Calculated properties

At the optB86b-vdW level, cubic Y₄As₃N (Pm3̄m) shows a ΔH_f of -1.40 eV atom⁻¹.

According to HSE06, rutile tin dioxide (uniaxially strained by +1.6% along [110]) has a length of lattice vector a of 4.798 Å, a unit cell dimension c of 3.170 Å, a calculated density of 6.860 g/cm3, a mean NN distance of 2.059 Å, a shortest O–neighbor distance in the first coordination shell of 2.053 Å and a longest O–X distance (X = first-shell neighbor) of 2.092 Å. Experiment gives unstrained SnO2 (P42/mnm) a = 4.728, c = 3.18 Å (powder, X-ray diffraction). Experiment gives unstrained SnO2 (cassiterite, P42/mnm) a density of 7 g/cm³ (synthetic).

According to PBEsol+D3(BJ), rhombohedral Sr₂AgP (R3̄m) has a ΔH_f of -0.58 eV atom⁻¹.

According to HSE06, CaF2 (Fm-3m) (-1.5% uniaxial strain along [110]) has a calculated E_gap of 9.47 eV. In the lab, unstrained CaF2 (Fm-3m) shows a band gap of 11.8 eV.

At the PBEsol level, PdCuS2 (Pmna) (on the lattice of PtCuS2) shows a calculated E_gap of 0.00 eV.

At the Stillinger-Weber (force field) level, hexagonal zinc sulfide (P6₃mc) (+3% (0001) biaxial strain) shows a volume of 20.3 Å^3/atom. In experiments on unstrained ZnS (16-layer polytype, P63mc), the volume is 19.78 Å³/atom (diffraction).

At the r2SCAN level, alpha-silver gallium oxide (R3̄m) (-1% (0001) biaxial strain) shows a length of lattice vector a of 2.961 Å, a unit cell dimension c of 18.70 Å, a calculated density of 7.352 g/cm3, a mean NN distance of 2.017 Å, a shortest Ga–neighbor distance in the first coordination shell of 1.989 Å and a longest Ga–X distance (X = first-shell neighbor) of 1.989 Å. Experimentally, unstrained AgGaO2 (3-layer polytype, R-3m) has a = 2.991, c = 18.555 Å (powder XRD).

According to HSE06, tetragonal LaCo₂Ga₂B (P4/mmm) has an elastic stiffness c13 of 54.61 GPa, an elastic stiffness c33 of 205.1 GPa, an elastic stiffness c44 of 84.18 GPa, a maximum spin magnetic moment on a single atom of 1.397 Bohr magnetons, a Voigt-Reuss-Hill Poisson ratio ν_VRH of 0.212 and a longitudinal sound speed in the polycrystalline material of 5.538 km/s.

According to r2SCAN, rhombohedral RbAg₂RhF₆ (R3̄) (+1.6% (112̄0) biaxial strain) has an energy difference ΔE with respect to the unstrained lattice of 1.063 meV/atom and an average in-plane stress (tensile positive) of 0.640 GPa.

At the HISS level, Cs2SnHgBr6 (R-3) (+3.6% biaxial strain in the (0001) plane) shows a calculated minimum direct energy gap of 2.088 eV.

At the GFN1-xTB (tight binding) level, 2H-silicon carbide (P6₃mc) (remark: without LO-TO splitting) shows a maximum zone-center phonon frequency (no LO-TO splitting) of 712 cm-1. In experiments on SiC (3-layer polytype, F-43m), the highest zone-centre phonon is 795 cm⁻¹ (Raman).

According to r2SCAN, ZrNb3Al2C2 (P3m1) has a length of lattice vector a of 3.148 Å, a unit cell dimension c of 14.13 Å, a calculated density of 6.132 g/cm3 and a mean NN distance of 2.372 Å.

At the r²SCAN+D3(BJ) level, orthorhombic In₅GaP₆ (C222) shows a volume of 24.4 Å^3/atom.

At the PET-MAD-S 1.6 (machine-learned potential) level, cubic ZrTaAl₄ (F4̄3m) (remark: without LO-TO splitting) shows a maximum zone-center phonon frequency (no LO-TO splitting) of 538 cm-1.

According to PBEsol, RbK3Po2 (P-4m2) has a volume of 48.8 Å^3/atom.

At the PBEsol level, cubic Sr₂AgAs (Fm3̄m) shows a lowest zone-centre optic mode frequency (negative when imaginary) of 73.42 cm-1.